First-principles data

1. MgMnGe in P4/nmm, (100) surface plane, 5.8 Å slab: SevenNet-l3i5 (machine-learned potential) surface energy 0.96 J/m²
2. AlNbN2Br2 in Pm, two-dimensional structure, 2-layer: PBE+D3(BJ) cleavage energy 0.38 J/m²
3. CoAuSi2 in Pmn21, (100) surface, 7.0 Å film: DFT (PBEsol) calculated band gap 0.00 eV
4. hexagonal Fe3Sn, Zn at the Sn position (Zn_Sn), Zn doping level: 25%: DFT (PBE) density of states within about 0.4 eV of the Fermi level 0.696 states/eV per atom, spin polarisation near the Fermi level -30.06 %, net spin moment of the cell 27.83 μB, largest spin moment on one atom 2.412 μB
5. C54-TiSi2, (001) surface plane, 10.6 Å slab: vdW-DF-C09 density of states within about 0.2 eV of the Fermi level 0.578 states/eV per atom
6. ZrSiS in P4/nmm: DFT (PBEsol) lattice constant a 3.512 Å, lattice constant c 8.075 Å, density 5.046 g/cm³, mean distance to the nearest neighbour 2.587 Å, mean distance from Zr to its 9 nearest neighbours 2.731 Å [experimental value: a = 3.544, c = 8.055 Å (tetragonal layered, powder XRD), density = 4.91 g/cm³ (tetragonal, directly measured density)]
7. ordered Si0.5Ge0.5 in P3m1, (11-20) surface plane, 3.9 Å thick hydrogen-passivated film: DFT (PBEsol) electron affinity 2.91 eV
8. sinoite (Si2N2O), (010) surface plane, 11.0 Å slab: HSE06 hybrid DFT calculated band gap 4.61 eV
9. Na2CoGaO4 in C2/m, (010) surface plane, 5.9 Å slab: vdW-DF-cx electron affinity 3.25 eV
10. krutaite (CuSe2), S at the Se position (S_Se), S doping level: 12.5%: DFT (PBE) (remark: doubtful) change in volume per atom -1.938 %
11. Sc2InN3 in P-3m1, (10-10) surface plane, 14.0 Å slab: DFT (PBE) (remark: doubtful: it includes the strain energy of another functional's geometry) surface energy 2.84 J/m²
12. PdTe2 in Pa-3, (001) surface plane, 6.7 Å slab: DFT (PBE) mean distance to the nearest neighbour 2.717 Å, distance between the film's outermost nuclei 5.176 Å, shortest distance between two atoms 2.716 Å
13. Hg2SSe in P-4m2, neutral Hg-on-S antisite, 32-atom cell, from the pure elements: SCAN (remark: doubtful: it includes the strain energy of another functional's geometry) defect formation energy 1.91 eV
14. NiPtO4 in P2/m, two-dimensional structure, 2-layer: rev-vdW-DF2 electron affinity 7.08 eV
15. Mg2Sn5GeO8 in Pm: DFT (PBE) (remark: doubtful: it includes the strain energy of another functional's geometry) energy of formation -1.49 eV per atom
16. ordered Mg0.75Zn0.25O in R-3m, (11-20) surface plane, 6.0 Å slab: DFT (PBEsol) calculated smallest direct gap 1.489 eV
17. CoNiAl2 in P4/mmm, (110) surface, 6.0 Å film: DFT (PBE) density of states within about 0.2 eV of the Fermi level 0.698 states/eV per atom
18. AlTaO4 in C2/m, (001) surface plane, 18.6 Å slab: DFT (PBE) calculated band gap 3.88 eV
19. TiTaSi4 in Amm2, neutral Ta on the Si site (Ta_Si) (site 3 of 4), supercell of 30 atoms: DFT (PBEsol) density of states within about 0.4 eV of the Fermi level 0.403 states/eV per atom
20. chalcopyrite CdGeAs2 in I-42d, (110) surface plane, 4.2 Å slab: MACE-MPA-0 (machine-learned potential) surface energy 0.41 J/m²
21. D022 TaAl3 in I4/mmm, (100) surface, 5.8 Å film: DFT (PBE) surface energy 1.98 J/m²
22. wurtzite BeTe: DFT (PBE) lattice constant a 3.990 Å, lattice constant c 6.586 Å, density 4.996 g/cm³, mean distance to the nearest neighbour 2.449 Å, shortest distance between two atoms 2.449 Å [experimental value: BeTe (zincblende, F-43m): density = 5.09 g/cm³ (calculated (X-ray) density)]
23. LaYO3 in P-3m1: HSE06@PBE calculated smallest direct gap 5.718 eV
24. ordered Ga0.75Al0.25P in Pmm2, neutral Ga self-interstitial (Ga_i), supercell of 32 atoms: PBE+D3(BJ) calculated widest gap near the Fermi level 1.125 eV, calculated gap between filled and empty levels 0.000 eV